Simulation summary

Cu$_{5}$TeS$_{3}$ (R3m, No. 160)
functional: r2SCAN
density: 5.64 g/cm³
energy above competing phases: 13 meV/atom
cohesive energy: 3.62 eV/atom
states at Fermi level: 0.51 per eV per atom

Sc$_{11}$Ti$_{13}$N$_{22}$ (C2/m, No. 12)
functional: r2SCAN
bulk modulus: 227 GPa

TaPt2 (Immm)
functional: r2SCAN
net moment: 0.00 μB per atom

(001) Zr$_{2}$As surface (P4/nmm, No. 129)
functional: r2SCAN+rVV10
surface energy: 0.83 J/m²

PtSe$_{4}$ (P2$_{1}$/c, No. 14)
functional: r2SCAN+D4
bulk modulus: 36 GPa

La23Ti (P63/mcm)
functional: r2SCAN
largest atomic moment: 2.16 μB
magnetisation: 0.00 T
size of the spin polarisation at Fermi level: 0.00 %
lead of parallel spins over the best other order: -318.1 meV per magnetic atom

Bi2WO6 (C2)
functional: r2SCAN
volume: 14.1 Å³ per atom
expt.: Bi2WO6 (Pca21): volume 13.53 Å³/atom (296 K, diffraction)

ordered In$_{0.5}$Ga$_{0.5}$As (Pca2$_{1}$, No. 29)
functional: HSE06 with spin-orbit coupling
calculated band gap: 0.77 eV
expt.: In0.5Ga0.5As (alloy, F-43m): band gap 0.72 eV (polycrystal, 300 K, direct, n = 5e16 to 2.5e18 cm-3, photoconductivity)

AuScO2 (R-3m)
functional: r2SCAN
electronic permittivity by r2SCAN: 6.59

ordered LiMg$_{0.4}$Cd$_{0.4}$Zn$_{0.2}$TeBr (Pmm2, No. 25)
functional: evGW0 from r2SCAN
least direct gap by evGW0: 3.20 eV

Zr3Sb (I-4), (001) surface
functional: r2SCAN
work function: 3.54 eV

Ag₂ThI₆ (C2/m)
functional: r2SCAN+rVV10
volume: 39.6 Å³ per atom